Simulation summary

r²SCAN gives Ge9Si (space group I-4) a theoretical bandgap of 0.5 eV.

PBEsol gives PdFe5Co2 (space group Imm2) a net magnetization of 2.0 Bohr magnetons per atom.

PBEsol+D3(BJ) gives CH3I (space group P21/c) a theoretical lowest direct bandgap of 3.380 eV.

r²SCAN gives β-manganese monoboride a net magnetization of 1.0 Bohr magnetons per atom. In experiments on it, the saturation moment per atom is 0.96 μB (extrapolated to 0 K).

PBEsol gives Ga7P2Bi2Sb3 (space group R3m) a formation energy of -0.1 eV/atom.

PBEsol predicts that CuUAs2 (space group P4/nmm) (biaxial ε∥ = +1%, (001) plane) (remark: doubtful: differences from other cells or methods may come from unequal k-meshes, smearings or other settings) has a maximum local spin moment of 1.828 μB.

rSCAN gives MgRbP (space group P4/nmm) a formation energy of -0.8 eV/atom.

rVV10 predicts that C5H12Cl2N2Pd (space group P212121) (at 4.5 GPa) (remark: doubtful) has a CBM effective mass of 6.75 mₑ.

PBEsol gives CuLa2P2O (space group C2/m) (biaxial ε∥ = -1%, (001) plane) an electronic DOS in a window of about ±0.4 eV centered on the Fermi energy of 0.143 states/eV per atom, an E_strain of 2.761 meV/atom and an average in-plane stress (σxx + σyy)/2 (tensile > 0) of -2.156 GPa.

PBEsol predicts that Zr3Ba4S10 (space group I4/mmm) (-1.5% [110] uniaxial strain) has a theoretical lowest direct bandgap of 0.526 eV.

EAM (force field) gives omega-phase titanium a polycrystalline shear modulus in the Voigt-Reuss-Hill approximation of 32.28 GPa, a VRH-averaged elastic modulus E of 87.98 GPa, an elastic stiffness c11 of 178.7 GPa, an elastic stiffness c12 of 100.5 GPa, an elastic stiffness c13 of 47.24 GPa and an elastic stiffness c33 of 214.7 GPa. Measurements on it find a shear modulus of 60 GPa (polycrystal, resonant ultrasound), a Young's modulus of 152 GPa (polycrystal, resonant ultrasound), a C11 of 178.9 GPa (300 K, measured polycrystal stiffness), a C12 of 90.2 GPa (300 K, measured polycrystal stiffness), a C13 of 60.8 GPa (300 K, measured polycrystal stiffness) and a C33 of 228.4 GPa (300 K, measured polycrystal stiffness).

rev-vdW-DF2 predicts that Ta2TiHfSi8 (space group P2) (shear strain of +6.75% between the [001] and [010] directions) has an electronic DOS in a window of about ±0.4 eV centered on the Fermi energy of 0.285 states/eV per atom, an E_strain of 20.64 meV/atom and a shearing stress of 6.598 GPa.

rev-vdW-DF2 gives HfZr2S3Se3 (space group R3) (-1.5% uniaxial strain along [11-20]) a hole effective mass mh* harmonically averaged over directions of 0.279 mₑ, an E_strain of 2.029 meV/atom and a stress along the uniaxial loading direction (positive for tension) of -1.768 GPa.

LAK gives Sr4PbSe5 (space group I4/mmm) a CBM effective mass of 0.23 mₑ.

LDA gives SNF3 (space group Pnma) (under 2 GPa) a theoretical bandgap of 3.6 eV.

r2SCAN+D3(BJ) predicts that C28H26N4S4 (space group P-1) (under 1.5 GPa) has a lowest Γ-point phonon frequency excluding acoustic modes (imaginary reported as negative) of 41.65 1/cm.